Simulation summary

| compound | space group | system | lab value | theory | remark | result |
|---|---|---|---|---|---|---|
| HfTa₃N₄ | #12 | - | - | r2SCAN meta-GGA | - | average of the 6 shortest interatomic distances from the Ta site 2.241 angstrom |
| UNi₂Ge₂ | #139 | +3% (100) biaxial strain | - | PBEsol+SOC | - | average DOS within approximately ±0.4 eV of the Fermi level 1.548 states/eV per atom; maximum local spin moment 1.535 μ_B; maximum absolute local orbital moment 2.373 μ_B |
| tetragonal CHN | - | pressurized to 4 GPa | - | rVV10 | - | calculated bandgap energy 5.61 eV |
| CuTaVO₆ | #1 | - | - | LDA+U | not the ground state | maximum local spin moment 0.680 μ_B |
| In₄PbGe₃Te₄ | #6 | - | - | BEEF-vdW | - | volume 36.1 Å³ per atom |
| Hg3Zn5S6Se2 | P3m1 | +0.8% biaxial strain in the (0001) plane | - | AM05 | doubtful: the gap is so narrow that the bands may be crossed or inverted | calculated minimum vertical band gap 0.050 eV |
| CaCo₂Sn₂ | #139 | - | - | HISS+SOC | - | volume 19.6 Å³ per atom |
| FrMnP | P4/nmm | - | - | GGA-PBEsol | without LO-TO splitting | ω_max(Γ) 326 1/cm |
| Cr₂Pd₃Pt₃ | #69 | - | - | HSE06 hybrid DFT | not the ground state | calculated bandgap energy 0.00 eV |
| Ir₃Sn₇ | #229 | - | - | MS2 | - | calculated bandgap energy 0.00 eV |
| Li₂PbSnS₂Se₂ | #113 | - | - | r2SCAN meta-GGA | - | electron effective mass m* 0.77 m0 |
| Hf₂IrRhPd₂Ga₂ | #115 | fixed Hf₂IrRhCo₂Ga₂ cell | - | r2SCAN meta-GGA | - | average DOS within approximately ±0.2 eV of the Fermi level 0.517 states/eV per atom |
| Mg2Sc6N | Fm-3m | - | - | DFT-LDA | - | average DOS within approximately ±0.2 eV of the Fermi level 1.225 states/eV per atom |
| In₅SnSb₂AsTe | #1 | +2% (001) biaxial strain | - | r2SCAN meta-GGA | - | calculated bandgap energy 0.00 eV |
| CdGd₃O | #166 | -3% strain along [0001], no Poisson relaxation | - | HSE06 hybrid DFT | - | average DOS within approximately ±0.4 eV of the Fermi level 0.470 states/eV per atom; maximum local spin moment 7.075 μ_B |
| Y₃Ga₂SnGe | #8 | - | - | HSE06 hybrid DFT | - | calculated bandgap energy 0.00 eV |
| Na₂Mn₃Cl₈ | #166 | parallel spin configuration | Na2Mn3Cl8 (R-3m): volume 24.19 Å³/atom (diffraction) | GGA-PBEsol | - | volume 23.3 Å³ per atom |
| NbTaW4CN5 | Pm | - | - | HSE06 hybrid DFT | - | volume 10.3 Å³ per atom |
| ordered FeGa₀.₂Al₀.₈ | #123 | - | - | SevenNet-l3i5 (machine-learned potential) | - | formation energy from the elements -0.33 eV atom⁻¹ |
| CaTiH₆ | #166 | - | - | HSE06 hybrid DFT | - | calculated bandgap energy 1.09 eV |
| CoPt₂PdGe₄ | #6 | - | - | GGA-PBEsol | - | volume 15.2 Å³ per atom |
| MoIrCo₅Al | #38 | -1.5% (100) biaxial strain | - | GAM | - | E_strain 10.24 meV/atom; average in-plane stress (σ_xx + σ_yy)/2 (tensile > 0) -8.386 GPa |
| Ni₃Sn₄ | #12 | sheared by +3% between the [001] and [010] axes | - | GGA-PBEsol | - | average DOS within approximately ±0.2 eV of the Fermi level 0.403 states/eV per atom; E_strain 3.031 meV/atom; shear stress component 1.864 GPa |
| Ti₂MnPt₂CuSn₂ | #115 | - | - | rev-vdW-DF2 | - | formation energy from the elements -0.41 eV atom⁻¹ |
| Zr3TiSe8 | Immm | - | - | GGA-PBEsol | - | volume 24.9 Å³ per atom |
| Hf₃SSe₂Te₃ | #156 | -0.8% (0001) biaxial strain | - | rev-vdW-DF2 | - | volume 26.5 Å³ per atom |
| NiMoF₆ | #148 | +1.2% uniaxial strain parallel to [0001] | - | MACE-MPA-0 (machine-learned potential) | - | E_strain 0.396 meV/atom; uniaxial stress (+ tensile, − compressive) 0.757 GPa |
| Hg2Cd4S3Se3 | P3m1 | +0.8% biaxial strain in the (0001) plane | - | B3LYP | - | calculated bandgap energy 1.23 eV |
| O3-sodium cobalt oxide | #166 | +1% uniaxial strain parallel to [11̄00] | - | WC | doubtful | directional harmonic mean hole mass ⟨1/m_h*⟩⁻¹ 4.517 m0 |
| WTa2Al8 | C2/m | -2% uniaxial strain along [001] | - | r2SCAN meta-GGA | - | cell parameter a 9.303 angstrom; lattice parameter b 3.817 angstrom; lattice constant c 9.729 angstrom; D_calc 7.480 g/cc; average nearest-neighbour interatomic distance 2.672 angstrom; minimum first-shell coordination distance d_min of Al 2.657 angstrom |
| potassium hexahydridosilicate | #225 | - | - | PET-MAD-S 1.6 (machine-learned potential) | - | polycrystalline longitudinal elastic wave velocity v_l 4.712 km/s; isotropic aggregate V_S 2.646 km/s; θ_D^el 373.8 K |
| Ta₂Cr₃C₂N₃ | #156 | -1.5% (0001) biaxial strain | - | SCAN+rVV10 | - | average DOS within approximately ±0.2 eV of the Fermi level 0.223 states/eV per atom; E_strain 10.34 meV/atom; average in-plane stress (σ_xx + σ_yy)/2 (tensile > 0) -11.85 GPa |